Within PBEsol, Ba$_2$SrScTi$_2$O$_9$ in P$\bar{3}$m1 is found to have a formation energy of -3.15 eV per atom. Within MACE-MPA-0 (machine-learned potential), U$_3$O$_8$ in P$\bar{3}$1m is found to have a formation energy of -3.11 eV per atom. When U3O8 (Amm2) is measured, the formation enthalpy is -3.4 eV/atom (298 K). Within PBEsol, Ge8S3Se4Te in P4/mmm is found to have a formation energy of -0.20 eV per atom. FeNiPt6 in I4/mmm was studied in PBEsol, where its formation energy equals -0.12 eV per atom. HoLa$_2$O$_4$Cl in P4/mmm was studied in SCAN+rVV10, where its formation energy equals -3.69 eV per atom. Within SCAN+rVV10, Ba$_3$La$_3$LuO$_9$ in R3 (remark: doubtful: it includes the strain energy of another functional's geometry) is found to have a formation energy of -3.44 eV per atom. Hf4IrRh3As4 in P-43m was studied in HSE06 (remark: doubtful: it includes the strain energy of another functional's geometry), where its formation energy equals -1.22 eV per atom. Within HSE06, AgLi$_2$AcBi$_2$ in P$\bar{3}$m1 (remark: doubtful: it includes the strain energy of another functional's geometry) is found to have a formation energy of -0.71 eV per atom. Within vdW-DF2, ordered Sn$_{0.75}$Si$_{0.25}$O$_2$ in I$\bar{4}$2m is found to have a formation energy of -1.88 eV per atom. Within HSE06, Mg$_3$CdN$_2$O in P4/mmm is found to have a formation energy of -0.95 eV per atom. Within PBEsol, Mg$_2$MnCdSeTe$_3$ in Pm (remark: not the ground state) is found to have a formation energy of -0.54 eV per atom. Within MACE-MPA-0 (machine-learned potential), B$_{13}$P$_2$ in R$\bar{3}$m is found to have a formation energy of -0.01 eV per atom. When it is measured, the formation enthalpy is -167 kJ/mol (298 K). Within r2SCAN, RbYbBr$_3$ in Pm$\bar{3}$m is found to have a formation energy of -2.38 eV per atom. Within BLYP, Hf2V2SiGe in Cmmm (remark: doubtful: it includes the strain energy of another functional's geometry) is found to have a formation energy of -0.50 eV per atom. Within BEEF-vdW, Ba$_3$V$_2$O$_3$S$_4$ in P6$_3$ (remark: doubtful: it includes the strain energy of another functional's geometry) is found to have a formation energy of -2.24 eV per atom. Within r2SCAN+D3(BJ), C$_{20}$H$_{13}$Br$_2$N in P$\bar{1}$ is found to have a formation energy of -0.02 eV per atom. Sc$_3$PtZn$_2$ in P$\bar{3}$m1 was studied in RPA@r2SCAN, where its formation energy equals -0.69 eV per atom. Within r2SCAN, GaFe in Pm$\bar{3}$m (remark: doubtful: it relaxed to a cell whose proportions differ from the given one's by over 8%) is found to have a formation energy of 0.03 eV per atom. PdSe$_2$ in P6$_3$/mmc was studied in PET-OMAD-S (machine-learned potential) (remark: doubtful: it includes the strain energy of another functional's geometry), where its formation energy equals -0.02 eV per atom. C$_4$H$_8$N$_2$O$_4$ in C2/m was studied in PBEsol+D3 (remark: doubtful: it includes the strain energy of another functional's geometry), where its formation energy equals -0.64 eV per atom. ZrMoSnS$_6$ in P3m1 was studied in r2SCAN+rVV10, where its formation energy equals -0.99 eV per atom. Within WC, Ba$_2$GaTaO$_6$ in Fm$\bar{3}$m (remark: doubtful: it includes the strain energy of another functional's geometry) is found to have a formation energy of -2.81 eV per atom. Within r2SCAN, Pb$_4$HgTe$_5$ in I4/mmm is found to have a formation energy of -0.39 eV per atom. Zr$_4$Ga$_2$S in C2/m was studied in LDA (remark: doubtful: it includes the strain energy of another functional's geometry), where its formation energy equals -1.00 eV per atom. Within MACE-MPA-0 (machine-learned potential), UGeS in P4/nmm is found to have a formation energy of -0.97 eV per atom. Within r2SCAN, Hf4CoNi3Si4 in Pmm2 is found to have a formation energy of -0.41 eV per atom. Within optB88-vdW, ordered LuTe$_{0.5}$S$_{0.5}$ in R$\bar{3}$m is found to have a formation energy of -1.63 eV per atom. Ta$_3$W$_2$CN$_4$ in P3m1 was studied in PBEsol, where its formation energy equals -0.88 eV per atom. Within r2SCAN, SnPtS$_4$ in P2/c is found to have a formation energy of -0.50 eV per atom. Al5P2Bi3 in Imm2 was studied in PBEsol, where its formation energy equals -0.10 eV per atom. potassium tetrachloroaurate(III) in P2_1/c, monoclinic was studied in optB88-vdW, where its formation energy equals -1.16 eV per atom. In the lab, it shows a formation enthalpy of -609 kJ/mol (isoperibol solution calorimetry). CrNb2AlC3 in R3m was studied in PBEsol, where its formation energy equals -0.27 eV per atom.